Simulation summary

PET-OMat-S (machine-learned potential) run on MnFe2Ni3 (C2/m), -1% biaxial strain in the (100) plane finished: cell volume per atom = 11 Å^3/atom
GGA-PBE run on marcasite FeS2 (Pnnm), +3% biaxial strain in the (001) plane (remark: without LO-TO splitting) finished: highest-frequency Γ mode without LO–TO splitting = 417 1/cm; vs observed: unstrained FeS2 (Pnnm): highest zone-centre phonon = 455 cm⁻¹ (Raman scattering)
revTPSS run on MoO2Se (P4/mmm), at 15 GPa (remark: doubtful) finished: density of states N(E) averaged over approximately E_F ± 0.2 eV = 0.144 states/eV per atom
GGA-PBEsol run on 3C-SiC (F-43m), +1% biaxial strain in the (111) plane, other dimensions held (remark: without LO-TO splitting) finished: highest-frequency Γ mode without LO–TO splitting = 777 1/cm; vs observed: unstrained SiC (3C (zinc blende), F-43m): highest zone-centre phonon = 797.5 cm⁻¹ (292 K, FTIR reflectance)
PET-OMat-S (machine-learned potential) run on Nb2O8TiV (Pmmm) (remark: without LO-TO splitting) finished: highest-frequency Γ mode without LO–TO splitting = 700 1/cm
SevenNet-l3i5 (machine-learned potential) run on ordered Hf0.25Ti0.75O2 (I-42m) finished: cell volume per atom = 10 Å^3/atom
RPBE run on Ge2S5SbSc, isolated sheet (remark: doubtful) finished: electron affinity χ = 5.4 eV
LDA run on CdInGaO4 (R3m), on the lattice of CdInAlO4 finished: calculated band gap = 0.7 eV
LDA run on AgF4Sc (P4/mmm), under an applied pressure of 4 GPa finished: cell volume per atom = 15 Å^3/atom
PET-MAD-S 1.6 (machine-learned potential) run on CaF2-type nickel disilicide finished: bulk elastic modulus = 167 GPa
LDA run on Nb3Sn2V3 (R32), ε_biax = -0.8% in the (0001) plane finished: calculated band gap = 0.0 eV
GGA-PBEsol run on AgAuBi2K4 (C2/m) finished: m_e* = 0.25 mₑ
r²SCAN run on WSO6 (P4mm) finished: crystal density = 5.369 g/cm^3, avg. NN distance r_NN = 1.598 angstrom, length of lattice vector a = 4.834 angstrom, unit cell dimension c = 4.128 angstrom, avg. NN distance at the S site (3 neighbors) = 1.549 angstrom
r²SCAN run on HfNbSi2 (R-3m) finished: density of states N(E) averaged over approximately E_F ± 0.2 eV = 0.542 states/eV per atom, avg. Fermi velocity v_F = 4.196 10⁵ m/s
r²SCAN run on rutile GeO2 (P42/mnm) (remark: doubtful: it includes the strain energy of another functional's geometry) finished: total energy with respect to the P6222 structure = -194.8 meV per atom
PET-MAD-S 1.6 (machine-learned potential) run on 15R-zinc monosulfide finished: formation energy from the elements = -1.0 eV per atom; vs observed: ZnS (sphalerite, F-43m): formation enthalpy = -205.98 kJ/mol (298.15 K)
r²SCAN run on ordered CaBr1.5Cl0.5 (Pm), uniaxial ε_[001] = +2.4%, ε_⊥ = 0 finished: m_e* = 0.77 mₑ
GGA-PBEsol run on Ba3Hf2O9Zr (P4/mmm) finished: calculated band gap = 3.3 eV
vdW-DF2 run on rhombohedral Ba2BiO6Ta finished: calculated band gap = 2.7 eV; vs observed: Ba2BiO6Ta (R-3): band gap = 3.2 eV (film, 40 nm, optical absorption)
GGA-PBE run on HfSiC2 (P3m1) finished: m_e* = 0.77 mₑ
r²SCAN run on RuNiCu2 (Cm) finished: magnetization M = 0.3 Bohr magnetons per atom
PBE+D3(BJ) run on PtS2 (P-3m1) finished: stiffness matrix element C44 = 48.25 GPa, ν_VRH = 0.185
PBE+D3(BJ) run on MoSSe (P63mc) finished: calculated band gap = 0.7 eV; vs observed: MoSSe (Janus 1H monolayer, P3m1): optical gap = 1.75 eV (monolayer, 77 K, photoluminescence)
mBJ run on Al3InP4 (P-43m), +1% uniaxial strain along [001] finished: calculated direct band gap = 2.431 eV